{"compound": "Y2S2Se", "space_group": "Immm", "system": "+4.5% shear strain between [010] and [100]", "method": "HSE06", "theoretical band gap Eg [eV]": 2.72}
{"compound": "TiNiGe", "space_group": "Pnma", "method": "HSE12s", "theoretical band gap Eg [eV]": 0.00}
{"compound": "BSi₂P", "space_group": "I4̄2d, No. 122", "method": "HSE06", "theoretical band gap Eg [eV]": 0.94}
{"compound": "PdPt4Ag4", "space_group": "I4/mmm", "method": "PBEsol", "theoretical band gap Eg [eV]": 0.00}
{"compound": "MoIr3", "space_group": "P63/mmc", "system": "+1.5% biaxial strain in the (0001) plane", "method": "r2SCAN", "theoretical band gap Eg [eV]": 0.00}
{"compound": "ZrPtGe", "space_group": "F4̄3m, No. 216", "system": "pressure: 6 GPa", "method": "DD-r²SCANH", "theoretical band gap Eg [eV]": 1.66}
{"compound": "Ba₂NiTeO₆", "space_group": "Fm3̄m, No. 225", "method": "HSE06", "remark": "not the ground state", "theoretical band gap Eg [eV]": 3.41}
{"compound": "SbBiTeSe₂", "space_group": "Cm, No. 8", "method": "RS-DDH", "theoretical band gap Eg [eV]": 0.77, "expt.": "SbBiTeSe2 (tetradymite solid solution, R-3m): band gap 0.3 eV (77 K, scanning tunneling spectroscopy)"}
{"compound": "BaS2", "space_group": "Immm", "method": "HSE06", "remark": "doubtful: two programs disagree under PBEsol", "theoretical band gap Eg [eV]": 2.10, "expt.": "BaS2 (C2/c): band gap 2.72 eV (nanostructure, diffuse reflectance)"}
{"compound": "InGa₃P₃Sb", "space_group": "R3m, No. 160", "method": "HSE06", "theoretical band gap Eg [eV]": 0.38}
{"compound": "AgPbTeF", "space_group": "P4/nmm", "method": "HSE06", "theoretical band gap Eg [eV]": 1.50}
{"compound": "FeRh₃Al₂", "space_group": "P4/mmm, No. 123", "method": "r2SCAN", "theoretical band gap Eg [eV]": 0.00}